L12 NiPt3 (space group Pm-3m, no. 221) was studied in MACE-MPA-0 (machine-learned potential), where its speed of sound (longitudinal, polycrystalline) equals 4.318 km/s, its shear sound speed (polycrystalline) equals 2.032 km/s and its elastic Debye temperature θD equals 278.5 K.

Within LDA, ordered SnSe0.25Te0.75 (space group C2/m, no. 12) is found to have a volume per atom of 29.6 Å³ per atom.

Within GGA-PBE, Al6Co2Ir (space group P4/mmm, no. 123) (under an applied pressure of 4 GPa) is found to have a density of states within about 0.2 eV of the Fermi energy of 0.400 states/eV per atom.

Within GGA-PBE, AsTaO4 (space group Cmmm) (remark: doubtful: it includes the strain energy of another functional's geometry) is found to have an E_f of -1.91 eV atom⁻¹.

PtTiCa2O6 (space group C2/m, no. 12) (biaxially strained by -0.5% in the (010) plane) was studied in GGA-PBEsol, where its d_max from Ti to its first coordination shell equals 2.014 Å and its lattice strain perpendicular to the (010) planes equals 0.219 %.

spinel Cr2CdS4 (biaxially strained by +1% in the (001) plane) was studied in r²SCAN, where its volume per atom equals 19.6 Å³ per atom. As measured, unstrained Cr2CdS4 (Fd-3m) has a volume of 19.05 Å³/atom (diffraction).

Ca3AsCl3 (space group Pm-3m) was studied in HSE06@PBE, where its computed Eg equals 2.83 eV.

Within GGA-PBEsol, Co3Ni4Cu (space group P3m1) (-3% biaxial strain in the (10-10) plane) is found to have a magnetic moment of 0.92 Bohr magnetons per atom.

Within GGA-PBEsol, beta-GeTe is found to have a cell parameter a of 5.905 Å, a D_calc of 6.461 g/cm³, an average distance from each atom to its closest neighbor of 2.952 Å, a d_min(Ge–first shell) of 2.952 Å and a d_max from Ge to its first coordination shell of 2.952 Å. In experiments on it, a = 6 Å (cubic rock-salt) and the density is 6.14 g/cm³ (halite).

Within GGA-PBE, Co2Si-type Ni2Ge (biaxially strained by -1% in the (100) plane) is found to have a cell parameter a of 5.230 Å, a b lattice parameter of 3.793 Å, a lattice parameter c of 7.205 Å, a D_calc of 8.829 g/cm³, an average distance from each atom to its closest neighbor of 2.379 Å and a d_min(Ge–first shell) of 2.357 Å.

Si2P2O (space group Cmc21, no. 36) (biaxially strained by +1% in the (001) plane) was studied in GGA-PBE, where its harmonic mean of the directional hole effective masses equals 0.887 m_e, its strain energy Es equals 1.344 meV per atom and its mean in-plane stress σ∥ (positive = tensile) equals 1.173 GPa.

Within GGA-PBEsol, Al8O8TeSe3 (space group C2/m, no. 12) (under an applied pressure of 5 GPa) is found to have a d_max from O to its first coordination shell of 1.914 Å and a volume strain εV of -3.706 %.

Al2PBr (space group R3m) was studied in HSE06@PBE, where its computed smallest direct gap equals 1.307 eV.

Within PET-OMAD-S (machine-learned potential), ordered W0.5Mo0.5 (space group R-3m, no. 166) is found to have a volume per atom of 15.9 Å³ per atom.

Al4In4NP7 (space group Cm, no. 8) (using the Ga4Al4NP7 cell parameters) was studied in GGA-PBE, where its average distance from each atom to its closest neighbor equals 2.243 Å.

Zn6S5Te (space group Cm, no. 8) (under uniaxial strain of +2% in the [100] direction) was studied in HSE06@PBE, where its computed Eg equals 1.49 eV.

Within GGA-PBEsol, NbZrSi4 (space group Amm2, no. 38) is found to have a density of states within about 0.2 eV of the Fermi energy of 0.446 states/eV per atom.

Within GGA-PBEsol, NbTiCrN3 (space group P3m1, no. 156) ((11-20) biaxial strain, ε∥ = +2%, ε⊥ = 0) is found to have a computed Eg of 0.00 eV.

MnAl2 (space group Fm-3m, no. 225) was studied in WC, where its computed Eg equals 0.00 eV.

Within PET-MAD-S 1.6 (machine-learned potential), AgTiHf (space group I4mm, no. 107) (biaxially strained by -0.5% in the (100) plane) is found to have a volume per atom of 18.7 Å³ per atom.

Within GGA-PBEsol, NaLi2F3 (space group P2/m) (-0.5% biaxial strain in the (010) plane) is found to have a CBM effective mass of 0.72 m_e.

Within GGA-PBEsol, HfSnZn2O6 (space group R3, no. 146) (remark: doubtful: it includes the strain energy of another functional's geometry) is found to have an E_f of -2.19 eV atom⁻¹.

Within MACE-MPA-0 (machine-learned potential), NbTaO5 (space group P1, no. 1) (P1-ordered, unlike-pair fraction 67%) is found to have a volume per atom of 14.5 Å³ per atom.

Within r²SCAN, ordered Sn0.5Si0.5O2 (space group P-6m2, no. 187) (using the GeSiO4 cell parameters) is found to have an average distance from each atom to its closest neighbor of 1.590 Å and a ⟨d⟩ from the Sn site to its 4 NNs of 1.794 Å.